DFT results

* NaLiBe$_2$As$_2$ (space group P$\bar{3}$m1): r²SCAN formation energy -0.54 eV atom⁻¹
* MnSn(BO3)2 (space group R-3): PBE maximum atomic magnetic moment μ$_{max}$ 4.23 μB, J$_s$ 0.00 T, lowest energy among non-FM spin configurations, referenced to FM -5 meV per magnetic atom; vs experiment: saturation moment per atom 0.502 μB (powder, in a saturating field, 1.8 K, saturation magnetization in fields up to 14 T)
* TiVF$_6$ (space group P312), element: V: PBEsol+U+V (U and V by linear response) largest atomic magnetic moment from PBEsol+U+V 2.24 μB
* Sr$_2$NiSbO$_6$ (space group I4/m), u: 12.0, double counting: following, kelvin: 600: PBEsol+DMFT at 600 K with U = 12 eV share of the density of states projected onto magnetic ions at the poorer gap edge in dynamical mean-field theory (0 if there is no gap or a wide band sets it) 0.0 %
* CeRu3Ga2 (space group P6/mmm): r²SCAN volume per atom 17.3 Å³ per atom
* W$_2$Ni$_3$As (space group P6$_3$/mmc): r²SCAN crystallographic density D$_x$ 13.83 g/cm3, atomization energy per atom 5.53 eV atom⁻¹, N(E$_F$) 0.50 per eV per atom
* Mg$_4$CdS$_5$ (space group C2/m): PBE volume per atom 18.5 Å³ per atom
* Ca(OH)2·H2O (space group Cmc21): r²SCAN+D3 formation energy -1.66 eV atom⁻¹
* Ba2P2S6 (space group P21/c): PBEsol, harmonic lowest zone-centre optic phonon wavenumber calculated with PBEsol (negative when imaginary) 51 1/cm, PBEsol maximum zone-center phonon frequency without the nonanalytic term 596 1/cm, min ω$_{ph}$(q) over cell-doubling q (PBEsol, < 0 if imaginary) 31 1/cm, PBEsol frequency of the most unstable phonon mode (negative, or 0 if no mode is unstable) 0 1/cm, highest phonon frequency calculated with PBEsol 611 1/cm, average phonon frequency (PBEsol) 233 1/cm
* Co$_3$GeSi$_2$ (space group P2$_1$): PBEsol volume per atom 11.0 Å³ per atom
* MnF$_3$ (space group P2$_1$/c): r²SCAN+U volume per atom 13.0 Å³ per atom; vs experiment: MnF3 (C2/c): volume 12.55 Å³/atom (diffraction)
* TaCoGe (space group P4/nmm): r²SCAN bulk modulus 223 GPa
* VO (space group Pmmn): r²SCAN crystallographic density D$_x$ 5.72 g/cm3, atomization energy per atom 5.98 eV atom⁻¹; vs experiment: VO (Fm-3m): density 5.758 g/cm³, cohesive energy 1195 kJ/mol (heats of formation)
* CsTlAg$_2$Se$_2$ (space group P2$_1$/m): r²SCAN+rVV10 volume per atom 28.1 Å³ per atom
* Nb$_2$Co$_4$InGa (space group R$\bar{3}$m): r²SCAN calculated electronic band gap 0.00 eV
* In2Al3P5 (space group I-4m2): r²SCAN+rVV10 formation energy -0.56 eV atom⁻¹
* LiScF$_4$ (space group I$\bar{4}$m2): r²SCAN magnetization M 0.00 μB/atom
* CsAl(SO$_4$)$_2$ (space group P$\bar{3}$m1): r²SCAN volume per atom 15.4 Å³ per atom
* Tl2HgSnTe4 (space group I-42m): HSE06 calculated minimum vertical gap between the valence and conduction bands 0.81 eV
* Cr6ThO8 (space group Cmmm): HSE06 maximum atomic magnetic moment μ$_{max}$ 2.89 μB, J$_s$ 0.00 T
* MnRuP (space group P4/nmm): r²SCAN maximum atomic magnetic moment μ$_{max}$ 3.80 μB, J$_s$ 0.00 T, modulus of the electron spin polarization P(E$_F$) 0.0 %, lowest energy among non-FM spin configurations, referenced to FM -126 meV per magnetic atom
* EuZn$_5$ (space group P6/mmm): r²SCAN formation energy -0.29 eV atom⁻¹
* Fe$_9$Co$_{16}$Al$_7$ (space group Fm$\bar{3}$m): r²SCAN calculated electronic band gap 0.00 eV
* Li2SrIr3 (space group P6/mmm): r²SCAN formation energy -0.23 eV atom⁻¹
* FeScO3 (space group P63cm): r²SCAN+U volume per atom 11.1 Å³ per atom
* Sr$_2$CuFeO$_4$ (space group P4/mmm): r²SCAN+rVV10 formation energy -2.21 eV atom⁻¹
* Ca$_2$CuZn$_2$P$_3$ (space group P6$_3$/mmc): r²SCAN+rVV10 formation energy -0.91 eV atom⁻¹
* AgPd(SeO4)2 (space group P-1): r²SCAN magnetization M 0.00 μB/atom
* Fe$_3$IrN (space group Pm$\bar{3}$m): r²SCAN crystallographic density D$_x$ 10.97 g/cm3, E$_{hull}$ (compound itself excluded from the hull) 97 meV atom⁻¹, atomization energy per atom 5.25 eV atom⁻¹, N(E$_F$) 0.70 per eV per atom
* BaBe$_4$O$_5$ (space group Fmm2): r²SCAN magnetization M 0.00 μB/atom
* KNaAu2S4 (space group P4/mnc): r²SCAN crystallographic density D$_x$ 5.19 g/cm3, E$_{hull}$ (compound itself excluded from the hull) 37 meV atom⁻¹, atomization energy per atom 3.20 eV atom⁻¹
* Cs$_2$Sc$_5$SbS$_{10}$ (space group Pm): r²SCAN+rVV10 formation energy -1.90 eV atom⁻¹